| Compound | Symmetry | System | Functional | Remark | Result | expt. |
|---|---|---|---|---|---|---|
| Cs₂Cu₂SSe(010) slab | No. 38 | film thickness 8.0 Å | HSE06 | - | ionization potential 3.5 eV | - |
| ScTaO4 | I41/a | - | GW (G0W0 from r2SCAN) | - | calculated band gap 5.6 eV | - |
| Sc₃PtC | No. 74 | V_Pt⁰ center, 30 atoms per supercell, pure elements as reference | BEEF-vdW | doubtful: it includes the strain energy of another functional's geometry | formation energy 3.2 eV | - |
| Zr2ZnN | R-3m | (11-20) surface, 6.5 Å film | HSE06 | doubtful: it includes the strain energy of another functional's geometry | surface energy 1.9 J/m² | - |
| MgAs₂O₆ | No. 162 | - | SevenNet-l3i5 (machine-learned potential) | - | elastic constant C44 48.56 GPa; Poisson's ratio (Hill average) 0.273; longitudinal speed of sound in a polycrystal 6.905 km/s; transverse speed of sound in a polycrystal 3.858 km/s; elastic Debye temperature 584.5 K | - |
| Zn₃STe₂ | No. 186 | Hᵢ⁰ center, 36-atom supercell | PBEsol | doubtful: the moment doesn't fit the electron count, so bands are partly filled on this k-mesh | net spin moment of the cell 0.875 μB; largest spin moment on one atom 0.086 μB | - |
| CsS | No. 189 | - | PET-OMAD-S (machine-learned potential) | - | volume 38 Å³ per atom | CsS (Immm): volume = 43.97 Å³/atom (diffraction) |
| Au4Ag5InSn2 | P3m1 | neutral Ag-on-In antisite, 48-atom cell | PBEsol | - | density of states within about 0.4 eV of the Fermi level 0.304 states/eV per atom | - |
| HfZr4Se7Te3 | P3m1 | neutral Zr vacancy (site 4 of 4), 45-atom cell, from the pure elements | rev-vdW-DF2 | doubtful: it includes the strain energy of another functional's geometry | formation energy 7.1 eV | - |
| ZrFe₃Ge₂ | No. 194 | Ni_Fe center (14-fold site), 1/18 substitution | PBEsol | - | substitution energy 0.3 eV | - |
| NbFePd₁₄ | No. 123 | Fe_Pd⁰ center (site 4 of 5), 32 atoms per supercell, pure elements as reference | SevenNet-0 (machine-learned potential) | - | formation energy 0.3 eV | - |
| RbNaPb₂As₂(11-20) slab | No. 156 | film thickness 10.7 Å | HSE06 | - | calculated band gap 0.7 eV | - |
| ZrWO₄(110) slab | No. 141 | film thickness 7.0 Å | PBEsol | - | density of states within about 0.2 eV of the Fermi level 0.396 states/eV per atom | - |
| ordered ScSe₀.₈S₀.₂ | No. 71 | V_Se⁰ center (site 2 of 2), 30 atoms per supercell, pure elements as reference | r²SCAN | - | formation energy 4.0 eV | - |
| HfBr₂I₂ | No. 13 | V_Hf⁰ center, 30 atoms per supercell, pure elements as reference | HSE06+D3(BJ) | doubtful: it includes the strain energy of another functional's geometry | formation energy 8.0 eV | - |
| V2Ru | P-3m1 | (10-11) surface, 10.7 Å film | r²SCAN | - | mean distance to the nearest neighbour 2.449 Å; distance between the film's outermost nuclei 9.593 Å; shortest distance between two atoms 2.350 Å | - |